{"compound": "InAl2As3", "space_group": "P3m1", "system": "(11-20) surface, 6.2 Å film", "method": "HSE06@PBE", "calculated energy gap [eV]": 1.10}
{"compound": "In3GaAs4", "space_group": "Cm", "lab value": "In0.75Ga0.25As (alloy, F-43m): band gap 0.57 eV (12 K, band-to-band photoluminescence peak)", "method": "PBE+D3(BJ)", "calculated energy gap [eV]": 0.00}
{"compound": "scandium sesquioxide (Sc2O3)", "space_group": "R3m", "system": "(11-20) surface, thickness t = 5.1 Å", "lab value": "bulk Sc2O3 (Ia-3): band gap 5.9 eV (single crystal)", "method": "PW91", "calculated energy gap [eV]": 3.61}
{"compound": "zinc-blende boron monophosphide(110) slab", "space_group": "F-43m", "system": "thickness t = 6.4 Å", "lab value": "bulk BP (F-43m): band gap 2.2 eV (powder, optical spectroscopy)", "method": "DFT-HSE06", "calculated energy gap [eV]": 1.43}
{"compound": "alpha-molybdenum(IV) telluride", "system": "2D sheet, layer number N = 1", "lab value": "MoTe2 (P63/mmc): optical gap 1.1 eV (monolayer, direct)", "method": "rev-vdW-DF2", "calculated energy gap [eV]": 1.10}
{"compound": "BiSbSeTe2", "space_group": "C2/m", "system": "2D sheet, number of layers: 2", "method": "PBE+D3(BJ)", "calculated energy gap [eV]": 0.41}
{"compound": "InGaAs2", "space_group": "P3m1", "lab value": "Ga0.5In0.5As (alloy): band gap 0.8 eV (polycrystal, 100 K, direct, n = 5e16 to 2.5e18 cm-3, photoconductivity)", "method": "r²SCAN0", "calculated energy gap [eV]": 1.41}
{"compound": "K5Cl3Br2", "space_group": "C2/m", "method": "HSE06@PBE", "calculated energy gap [eV]": 5.78}
{"compound": "4H-stannic sulfide", "system": "2D sheet, layer number N = 1", "lab value": "bulk SnS2 (4-layer polytype, P63mc): band gap 2.22 eV (optical absorption)", "method": "DFT (LDA)", "calculated energy gap [eV]": 1.42}
{"compound": "gallium(III) antimonide (GaSb)", "space_group": "I-4m2", "system": "(100) surface, thickness t = 11.1 Å", "lab value": "bulk GaSb (F-43m): band gap 0.67 eV (298 K)", "method": "DFT-PBEsol", "calculated energy gap [eV]": 0.00}
{"compound": "AuK3Ge4(100) slab", "space_group": "Pmmn", "system": "thickness t = 13.1 Å", "method": "DFT-r2SCAN", "calculated energy gap [eV]": 0.69}
{"compound": "hafnium titanate (HfTiO4)", "space_group": "P21/m", "lab value": "HfTiO4 (orthorhombic, Pbcn): optical gap 3.42 eV (film, annealed, indirect allowed transition, XPS Hf:Ti 0.38:0.62, optical absorption)", "method": "PBE+U", "calculated energy gap [eV]": 3.44}